Simulation summary

## HfAg3NaS4 (P-43m, cubic)
SOGGA11 results
remark: without LO-TO splitting
highest Γ-point phonon frequency: 363 cm-1

## CsCl-type BaO (Pm-3m)
r2SCAN results
mean atomic volume: 18 A^3/atom

## In4N2AsSb (P-4m2, tetragonal), +1.5% uniaxial strain along [100]
PET-OMat-S (machine-learned potential) results
mean atomic volume: 24 A^3/atom

## BiBa2SbO6 (R-3, rhombohedral), -1% biaxial strain in the (0001) plane
vdW-DF2 results
mean atomic volume: 17 A^3/atom
experiment: unstrained BiBa2SbO6 (R-3): volume 15.66 Å³/atom (diffraction)